formula & space group & case & theory & remark & volume [Å³ per atom] & measured \\
\hline
MgLuCu$_{2}$ & Cmcm, #63 & - & MACE-MPA-0 (machine-learned potential) & - & 18.9 & - \\
SrHfPb2O6 & F-43m & - & r2SCAN & - & 14.5 & - \\
ZrAgSi$_{2}$ & P4/nmm, #129 & - & r2SCAN & - & 17.0 & - \\
C$_{6}$H$_{8}$N$_{8}$O$_{8}$ & C2/m, #12 & at p = 6 GPa & r2SCAN+D3(BJ) & - & 7.9 & C6H8N8O8 (C2/m) at ambient pressure: volume 9.69 Å³/atom (294 K, diffraction) \\
Cs$_{5}$LiSbAs & R3m, #160 & - & PET-OMat-S (machine-learned potential) & - & 45.5 & - \\
TiFe3 & Pm-3m & - & MACE-MPA-0 (machine-learned potential) & - & 12.5 & - \\
LaCoIr & Imma & at 20 GPa & r2SCAN+SOC & - & 15.7 & - \\
Ca$_{3}$FeNb$_{2}$O$_{9}$ & P$\bar{3}$m1, #164 & at p = 6 GPa & PBEsol & - & 11.8 & - \\
VSn$_{2}$S$_{4}$Se$_{2}$ & Cm, #8 & spin polarization neglected & rVV10 & - & 23.6 & - \\
ScCo$_{3}$B$_{2}$ & P6/mmm, #191 & - & PBEsol & - & 9.9 & volume 10.23 Å³/atom (diffraction) \\
Zr$_{2}$N$_{2}$Te & P$\bar{3}$m1, #164 & uniaxial strain ∥ [11$\bar{2}$0]: -0.75% & r2SCAN & - & 16.8 & - \\
Sc$_{4}$GeSe$_{3}$ & P2/c, #13 & (001) in-plane biaxial strain of -1% & PBEsol & - & 19.6 & - \\
Hf$_{2}$ZrSiO$_{8}$ & P$\bar{4}$2m, #111 & - & r2SCAN & - & 10.4 & - \\
A15 Ta3Au & Pm-3n & +1.2% uniaxial strain along [110] & r2SCAN & - & 17.8 & unstrained Ta3Au (Pm-3n): volume 17.78 Å³/atom (diffraction) \\
Mn3Si4 & I4/mmm & spins alternating (110) planes & PBEsol & - & 10.9 & - \\
AlGaSe$_{2}$Te & R3m, #160 & at p = 8 GPa & r2SCAN+D3(BJ) & - & 20.4 & - \\
KAgCl$_{3}$ & C2/c, #15 & - & vdW-DF-C09 & doubtful: it relaxed to a cell whose proportions differ from the given one's by over 8% & 25.3 & - \\
alpha-quartz germanium(IV) oxide & - & uniaxial strain ∥ [1$\bar{1}$00]: +0.75% & HSE06 & - & 14.1 & unstrained GeO2 (P3121): volume 13.54 Å³/atom (298 K, diffraction) \\
In$_{3}$GaP$_{4}$ & Amm2, #38 & (001) in-plane biaxial strain of +1.5% & PET-OMat-S (machine-learned potential) & - & 25.4 & - \\
LiRa$_{2}$ReO$_{6}$ & Fm$\bar{3}$m, #225 & - & PBEsol & - & 13.9 & - \\
AgGa$_{2}$PSe$_{2}$ & I$\bar{4}$m2, #119 & (001) in-plane biaxial strain of +0.5% & HSE06 & - & 23.5 & - \\
NiAs-type IrSn & P6$_{3}$/mmc, #194 & - & SG4 & - & 19.1 & volume 19.05 Å³/atom (diffraction) \\
pyrite-type palladium diselenide & - & - & HSE06+D3(BJ) & - & 19.0 & PdSe2 (Pbca): volume 21.20 Å³/atom (diffraction) \\
Al2InGa5As7Sb & Pm & - & r2SCAN & - & 24.2 & - \\
dilithium oxide & I4$_{1}$/amd, #141 & - & SevenNet-l3i5 (machine-learned potential) & - & 9.5 & Li2O (Fm-3m): volume 8.23 Å³/atom (diffraction) \\
Sc$_{2}$Au & I4/mmm, #139 & - & r2SCAN & - & 21.7 & - \\
Co$_{3}$Cu & P$\bar{6}$m2, #187 & (0001) in-plane biaxial strain of -0.8% & MEAM (force field) & - & 11.2 & - \\
rhombohedral perovskite lanthanum gallium oxide & - & - & OFR2 & - & 11.7 & volume 11.91 Å³/atom (diffraction) \\
Zn$_{8}$SeTe$_{7}$ & Pmm2, #25 & - & LDA & - & 27.2 & - \\
Hf$_{2}$Zr$_{2}$C$_{3}$O & R$\bar{3}$m, #166 & at p = 5 GPa & PBEsol & - & 12.1 & - \\
TiFeCoGe & F-43m & - & MACE-MPA-0 (machine-learned potential) & - & 12.1 & - \\
GeS & Imma & at 3 GPa & vdW-DF-cx & - & 24.2 & GeS (Pnma) at ambient pressure: volume 20.48 Å³/atom (diffraction) \\